Computed values

Compound	Symmetry	System	Method	Result	experiment
CaCuO2	P4/mmm	+3% biaxial strain in the (100) plane	r²SCAN	N(E) within ~0.2 eV of EF 0.175 states/eV per atom; average electron speed at the Fermi level 6.780 10⁵ m/s; strain energy Es 14.25 meV atom⁻¹; average in-plane normal stress (+ tensile, − compressive) 6.122 GPa	-
PtTiCu2	No. 65	-	r²SCAN	V/N 13.7 Å³/atom	-
MgAg2SiTe4	No. 121	-3% biaxial strain in (100), no Poisson relaxation	MACE-MPA-0 (machine-learned potential)	strain energy Es 15.35 meV atom⁻¹; average in-plane normal stress (+ tensile, − compressive) -2.718 GPa	-
MgHg2Te3	No. 36	-	r²SCAN	lowest q = 0 optical phonon frequency ν_opt (minus sign if imaginary) 19.27 cm⁻¹	-
SiGeO4	P1	at 2 GPa	MACE-MPA-0 (machine-learned potential)	lowest q = 0 optical phonon frequency ν_opt (minus sign if imaginary) 60.48 cm⁻¹	-
MgNiSc2	No. 123	-	PBEsol	V/N 18.3 Å³/atom	-
ZrZn2Ga	No. 123	-	PBEsol	phonon-limited in-plane resistivity ρab at room temperature 12.10 μΩ-cm; phonon-induced electrical resistivity in the c direction at room temperature 15.42 μΩ-cm; dimensionless electron–phonon coupling λel-ph 0.246; electron mean free path (EMFP) at room temperature 12.99 nm	-
ZrRh2Li	P4/mmm	-	PBEsol	formation energy per atom -0.58 eV atom⁻¹	-
Ti2CoAl8	No. 123	in the unit cell of Zr2CoAl8	PBEsol	resistivity ρ at 300 K 23.4 μΩ-cm	-
BaLa2Ir	R3m	-	HSE06	N(E) within ~0.2 eV of EF 0.817 states/eV per atom; average electron speed at the Fermi level 3.427 10⁵ m/s	-
L12 Pt3Pb	No. 221	-	HSE06	V/N 16.9 Å³/atom	volume = 16.71 Å³/atom (diffraction)
Be2Zn2S3Se	Pm	-	r²SCAN	lowest q = 0 optical phonon frequency ν_opt (minus sign if imaginary) 69.08 cm⁻¹; one-third of the trace of the high-frequency dielectric tensor 5.433; directionally averaged long-wavelength refractive index 2.331	-
CsRbTlInO4	No. 10	-	r²SCAN	me* 0.31 m_0	-
NiAs-type IrSn	No. 194	-	r²SCAN	formation energy per atom -0.27 eV atom⁻¹	-
Cu2InBTe4	No. 82	-	PBEsol	hole conductivity effective mass (directional harmonic mean) 0.154 m_0; shear modulus (VRH average) 27.62 GPa; aggregate Young's modulus Y (VRH) 72.16 GPa; elastic modulus C11 86.83 GPa; elastic modulus C12 47.86 GPa; elastic modulus C13 50.59 GPa	-
Y2ZrIn2	Immm	-	r²SCAN	N(E) within ~0.2 eV of EF 1.035 states/eV per atom; orientationally averaged unscreened plasma frequency 2.880 eV; bulk resistivity × MFP, directional mean 19.55 10⁻¹⁶ Ω m²	-